Simulation summary

- lithium tellurate in P4₁22: r²SCAN volume 10.8 Å³/atom; vs measured: volume 10.82 Å³/atom (diffraction)
- Li₄WO₅ in P-1: GGA-PBE calculated band gap 3.53 eV; vs measured: band gap 4.12 eV (powder, UV-Vis diffuse reflectance)
- K2Te3 in Pnma: r2SCAN+rVV10 density 4.16 g/cm³, energy above competing phases -29 meV/atom, cohesive energy 2.73 eV/atom
- silver tantalate in R-3c: HSE calculated band gap 3.41 eV
- Au2SiS4 in I222: r2SCAN+rVV10 volume 23.7 Å³/atom
- Ti₂AgHg in P4/mmm: optB86b-vdW energy of formation -0.01 eV/atom
- Ti₆MoIr in Pmmn: r²SCAN volume 16.2 Å³/atom
- ordered AgI₀.₅Br₀.₅ in Pna2₁: HSE calculated least direct gap 2.46 eV
- Lu₂MnO₂I₄ in P-4m2: PBE with spin-orbit coupling, self-consistent self-consistent anisotropy constant K in PBE -0.60 MJ/m³, self-consistent anisotropy energy per magnetic atom in PBE -0.899 meV
- ordered Ba₀.₅Ca₁.₅SiO₄ in P-3m1: r²SCAN net moment 0.00 μB/atom
- MnNi₆AlH in P4mm: r²SCAN largest atomic moment 3.67 μB, magnetisation 0.79 T, size of the spin polarisation at Fermi level 39 %, lead of parallel spins over the best other order 22 meV per magnetic atom
- Ba4SbI5 in Immm: HSE06 under pressure (with r2SCAN+rVV10's cells and pressures) least direct HSE06 gap's slope with the logarithm of the volume 1.90 eV
- TiMn6Ge6 in Immm: GGA-PBE volume 14.0 Å³/atom
- Cu₃TeS₃I in R3m: r2SCAN+rVV10 volume 21.2 Å³/atom
- NaZnP in F-43m: HSE volume 18.9 Å³/atom
- NaTl₃Cl₄ in I-43m: r2SCAN+rVV10 bulk modulus 26 GPa